First-principles data

At the EAM (force field) level, L10 CoPt (uniaxial strain ε = +1% along [001]) shows a volume per atom of 12.9 Å3/atom. As measured, unstrained CoPt (P4/mmm) has a volume of 13.34 Å³/atom (diffraction).
At the DFT (PBEsol) level, monoclinic Zr2HfWN4 (C2/m) shows a formation energy per atom of -1.50 eV per atom.
At the MS-B86bl level, tetragonal Rh4Zn3Sn (I4/mmm) shows a density of states within about 0.2 eV of the Fermi energy of 0.299 states/eV per atom.
According to r2SCAN meta-GGA, cubic Cu3SbS4 (P-43m) ((110) biaxial strain, ε = -3%) has a D_calc of 4.457 g/cm3, a mean nearest-neighbour distance of 2.389 angstrom and an ε_⊥ (normal to the (110) plane) of 1.594 %. In the lab, unstrained Cu3SbS4 (famatinite, I-42m) shows a density of 4.66 g/cm³.
According to SevenNet-l3i5+D3(BJ) (machine-learned potential), rhombohedral tetraaluminium tricarbide (sheared by +3.38% between the [0001] and [11-20] axes) has a strain energy per atom of 4.125 meV/atom and a shear stress τ of 3.426 GPa.
At the DFT (PBEsol) level, In4S4SeTe (C2/m) shows a formation energy per atom of -0.19 eV per atom.
According to DFT (PBEsol), rhombohedral RbTmO2 (R-3m) has a volume per atom of 16.3 Å3/atom. When it is measured, the volume is 16.57 Å³/atom (diffraction).
At the DFT (PBEsol) level, tetragonal UFeGa5 (I4/mmm) (remark: doubtful: the cells may differ in a second way, such as a distortion that only some of them made, so their differences needn't come from the stated change) shows a total magnetic moment per atom of 0.02 μB/atom.
At the DFT (PBEsol) level, tetragonal MgTaPtAu (P4mm) shows a density of states within about 0.4 eV of the Fermi energy of 0.565 states/eV per atom.
At the PET-MAD-S 1.6 (machine-learned potential) level, orthorhombic BT2 (Pnma) (uniaxial strain ε = +0.8% along [010]) shows a strain energy per atom of 0.406 meV/atom and a uniaxial tensile stress (negative in compression) of 1.164 GPa.
According to HSE06 hybrid DFT, KTlBa2Br6 (R3) has a formation energy per atom of -2.05 eV per atom.
At the HSE06 hybrid DFT level, monoclinic neptunium disilicide (C2/c) shows a density of states within about 0.4 eV of the Fermi energy of 0.496 states/eV per atom and a maximum spin magnetic moment on a single atom of 3.536 μB.
At the HSE06+D3 level, triclinic C6H17SbN2O5 (P-1) (using the C6H17AsN2O5 cell parameters) shows a mean nearest-neighbour distance of 1.132 angstrom and a mean bond length between the Sb site and its 4 nearest neighbours of 1.876 angstrom.
At the HSE06+BSE level, triclinic gallium chloride (P-1) (at 2 GPa) shows a binding energy of the first direct exciton of 1.208 eV, a first bright exciton energy E_X of 3.826 eV and a refractive index at 589 nm including excitonic effects of 1.948.
At the DFT (PBEsol) level, rhombohedral Nb5C4N (R-3m) (at 2.5 GPa) shows a density of states within about 0.2 eV of the Fermi energy of 0.375 states/eV per atom.
According to DFT (PBEsol), orthorhombic Mo3PtB4 (Pmmm) (uniaxial strain ε = +0.5% along [100]) has a density of states within about 0.2 eV of the Fermi energy of 0.482 states/eV per atom, a strain energy per atom of 0.171 meV/atom and a uniaxial tensile stress (negative in compression) of 1.415 GPa.
At the HSE06 hybrid DFT level, SrSnO3 (Imma) shows a longest Sn–neighbour distance in the first coordination sphere of 2.056 angstrom.
According to B1WC, CaReF6 (R-3) (-2.4% uniaxial strain along [0001]) has a total magnetic moment per atom of 0.38 μB/atom.
At the r2SCAN meta-GGA level, MgCd3Se2Te2 (P3m1) shows a formation energy per atom of -0.77 eV per atom.
At the HSE06 hybrid DFT level, cubic Cr2AgSe4 (Fd-3m) (↑↑↓↓ spin order) shows a maximum spin magnetic moment on a single atom of 3.044 μB.
At the DFT (PBEsol) level, monoclinic Zn2CdHg4STe6 (Cm) shows a formation energy per atom of -0.25 eV per atom.
According to DFT (PBEsol), Mo (Im-3m) (-2.25% biaxial strain in the (111) plane) has a volume per atom of 15.0 Å3/atom. Experimentally, unstrained Mo (Im-3m) has a volume of 15.58 Å³/atom (diffraction).
According to r2SCAN meta-GGA, cubic BaCu3O4 (Pm-3n) has a volume per atom of 12.6 Å3/atom. Experimentally, BaCu3O4 (Cmmm) has a volume of 14.80 Å³/atom (diffraction).
According to LDA+SOC, rhombohedral aluminium antimonide (R-3m) (at 6 GPa) has a calculated bandgap energy of 0.00 eV. Experiment gives AlSb (F-43m) at ambient pressure a band gap of 1.58 eV (indirect).
At the rMS-RPBEl level, tetragonal Bi2MoO6 (I-42m) (remark: doubtful) shows a directional harmonic mean hole mass ⟨1/m_h*⟩⁻¹ of 3.717 m_0.
At the MS-B86bl level, tetragonal CoPd4Ga5 (P4/mmm) (remark: doubtful: it includes the strain energy of another functional's geometry) shows a formation energy per atom of -0.56 eV per atom.
At the DFT-LDA level, oxide argyrodite Li6PO5Br ((001) biaxial strain, ε = +1.5%) shows a calculated bandgap energy of 5.20 eV.
At the Buckingham (force field) level, anatase TiO2 (I41/amd) shows a B_0 of 176 GPa. When it is measured, the bulk modulus is 179 GPa (anatase, single crystal, 298 K, high-pressure single-crystal X-ray diffraction).
According to DFT (PBEsol), hexagonal Zr3ReAl3Si2 (P-62m) (uniaxial strain ε = +3% along [0001]) has a volume per atom of 17.2 Å3/atom.
According to HSE06 hybrid DFT, rhombohedral SrNiSb2O6 (R3) has a calculated bandgap energy of 3.41 eV.
At the r2SCAN meta-GGA level, tetragonal AuAlTeSe (P4mm) (at 2 GPa) shows an a of 3.927 angstrom, a cell parameter along the c axis of 11.30 angstrom, a D_calc of 8.201 g/cm3, a mean nearest-neighbour distance of 2.646 angstrom, a smallest first-neighbour distance of gold of 2.777 angstrom and a longest Au–neighbour distance in the first coordination sphere of 3.089 angstrom.
At the HSE06 hybrid DFT level, alpha-SnSe (Pnma) shows a calculated lowest direct band-gap energy E_dir of 1.412 eV. In experiments on it, the smallest direct gap is 1.07 eV (orthorhombic (GeS-type, Pnma), single crystal, 20 K, photoreflectance).